First-principles data

compound, space group, system, experiment, method, remark, result
tetragonal intermetallic WPt5Al4, P4/mmm, -, -, DFT-HSE06, -, calculated bandgap 0.00 eV
tetragonal intermetallic TiPtAuAg, I-4m2, -, -, DFT-PBEsol, -, lowest q = 0 optical phonon frequency ν_opt (minus sign if imaginary) 96.74 cm-1; ab-plane electron-phonon resistivity at 300 K 46.81 μΩ·cm; phonon-limited electrical resistivity ρc at 300 K 101.8 μΩ·cm; electron-phonon coupling strength λ 0.315; mean free path of electrons at 300 K 8.606 nm
orthorhombic Bi2Se2Te, Immm, -, Bi2Se2Te (R-3m): volume = 29.43 Å³/atom (diffraction), vdW-DF-C09, doubtful: it relaxed to a cell whose proportions differ from the given one's by over 8%, average volume per atom 32.9 A^3/atom
cubic rhodium gallium germanide Rh2GaGe, Fm-3m, -, -, DFT-HSE06, -, average volume per atom 13.8 A^3/atom
trigonal intermetallic TiV5, P-3m1, -, -, DFT-HSE06, -, N(E) within ~0.2 eV of EF 1.175 states/eV per atom
monoclinic Rb4TeSeS4, Cm, -, -, DFT-PBEsol, -, ΘD (elastic) 182.2 K
Ge5Si3, R3m, "+2.4% uniaxial strain along [11-20], other dimensions held", -, GFN1-xTB (tight binding), -, energy difference ΔE with respect to the unstrained lattice 5.180 meV per atom; axial stress under uniaxial loading (tensile positive) 2.853 GPa
trigonal radium strontium selenide RaSr2Se3, P-3m1, +2% (11-20) biaxial strain, -, r2SCAN+D3(BJ)-ATM, -, calculated bandgap 2.52 eV
orthorhombic In4PAsSb2, Pmm2, -, -, PET-OMat-S (machine-learned potential), -, GH 21.53 GPa; Hill-averaged Young's modulus 55.35 GPa; Poisson's ratio νH in the Hill approximation 0.286; estimated Vickers hardness (empirical correlation) 3.250 GPa; polycrystalline longitudinal elastic wave velocity vl 3.704 km s⁻¹; polycrystalline shear wave velocity 2.029 km s⁻¹
CsCuAlF6, C2, -, -, DFT-PBEsol, -, ΘD (elastic) 259.5 K
orthorhombic tantalum molybdenum silicide Ta2MoSi, Ama2, -, -, PET-MAD-S 1.6 (machine-learned potential), -, formation energy per atom -0.34 eV/atom
trigonal Nb2TaSiC4, P3m1, at a pressure of 4.5 GPa, -, PBEsol+DMFT, -, maximum dynamically screened moment of a d shell in the paramagnetic state 0.094 μB; highest instantaneous on-site magnetic moment of the d electrons 1.617 μB; quasiparticle mass renormalisation 1.034
trigonal Ga2In2Sb3As, P3m1, -3% (0001) biaxial strain, -, DFT-r2SCAN, -, lowest q = 0 optical phonon frequency ν_opt (minus sign if imaginary) 30.64 cm-1
tetragonal intermetallic Ti2Co3NiAl6, I4mm, at a pressure of 6 GPa, -, DFT-HSE06, -, average volume per atom 12.4 A^3/atom
Heusler FeCo2Ge, Fm-3m, "+1.6% uniaxial strain along [111], other dimensions held", "unstrained FeCo2Ge (full-Heusler, Fm-3m): saturation moment per atom = 1.425 μB", DFT-PBEsol, -, magnetization M 1.37 μ_B/atom
monoclinic Zn2K2STe2, C2/m, -, -, DFT-PBEsol, -, ε(0) 11.6
orthorhombic SnSi4C5, Imm2, -, -, DFT-r2SCAN, -, ρ_calc 4.274 g/cm3; average distance from each atom to its closest neighbor 1.904 angstrom; lattice parameter a 3.166 angstrom; b 15.91 angstrom; lattice parameter c 4.490 angstrom; average bond length from C to its 4 closest atoms 1.949 angstrom
trigonal zinc selenide, P3m1, +3% biaxial (0001) strain at constant perpendicular cell length, "unstrained ZnSe (F-43m): refractive index = 2.43 (below the gap); unstrained ZnSe (cubic, F-43m): electronic permittivity = 5.9", DFT-PBEsol, doubtful, mean electronic dielectric constant ε∞ 7.535; static refractive index n(0) averaged over directions 2.745
cubic indium tantalum fluoride InTaF6, Fm-3m, -, -, TASK, -, calculated bandgap 4.60 eV
tetragonal intermetallic Co2NiAl, P4/mmm, at a pressure of 12 GPa, -, EAM (force field), doubtful: it relaxed to a cell whose proportions differ from the given one's by over 8%; without LO-TO splitting, highest optical phonon frequency at Γ 378 cm-1
trigonal calcium ruthenium nickel oxide CaRuNiO6, P312, -, -, DFT-r2SCAN, -, N(E) within ~0.2 eV of EF 0.428 states/eV per atom; spin polarisation in the vicinity of the Fermi level 100 %; largest local magnetic moment (spin contribution) 1.161 μB
rhombohedral Mg3CdSe3Te, R3m, -, -, DFT-HSE06, -, ρ_calc 3.981 g/cm3; average distance from each atom to its closest neighbor 2.626 angstrom; lattice parameter a 8.663 angstrom; lattice parameter c 10.59 angstrom; mean distance d_avg of the 4 nearest atoms from the Mg site 2.635 angstrom
rhombohedral Ga2SeS, R3m, -, -, SevenNet-l3i5+D3(BJ) (machine-learned potential), -, average volume per atom 23.0 A^3/atom
WAl, I41/amd, -, -, DFT-PBEsol, -, average volume per atom 14.9 A^3/atom